DFT results

In experiments on GeTe (R3m), the formation enthalpy is -49.6 kJ/mol, or -0.257 eV per atom (at 298 K). LDA gives cubic GeTe (remark: doubtful: it includes the strain energy of another functional's geometry) a formation energy per atom of -0.08 eV/atom.
RPBE gives Ir$_3$RhAl$_4$ (Im$\bar{3}$m) (remark: doubtful: it includes the strain energy of another functional's geometry) a formation energy per atom of -0.93 eV/atom.
PET-MAD-S 1.6 (machine-learned potential) gives CsRbPb2Cl6 (P4/mmm) a formation energy per atom of -1.75 eV/atom.
PBEsol gives ZrTaSi2 (Pm) a formation energy per atom of -0.74 eV/atom.
PBE+D3 predicts that InGa$_2$AlO$_6$ (Cm) has a formation energy per atom of -1.97 eV/atom.
PBE+D3(BJ) gives LiTi$_3$S$_6$ (P$\bar{3}$m1) a formation energy per atom of -1.50 eV/atom.
PBE predicts that MgZn$_2$O$_3$ (Cmc2$_1$) (Cmc21 ordering, 33% unlike pairs) has a formation energy per atom of -1.85 eV/atom.
rVV10 gives Mg$_2$FeClBr$_5$ (P3m1) a formation energy per atom of -1.46 eV/atom.
MS2 gives PbMgSSe (P-6m2) (remark: doubtful: it includes the strain energy of another functional's geometry) a formation energy per atom of -0.72 eV/atom.
PBEsol gives GeSb$_2$S$_2$Te$_2$ (Cm) a formation energy per atom of -0.09 eV/atom.
rev-vdW-DF2 predicts that CuAlTe2 (Amm2) has a formation energy per atom of -0.10 eV/atom.
PBE+D3(BJ) predicts that ZnSnO2 (P4/nmm) has a formation energy per atom of -1.19 eV/atom.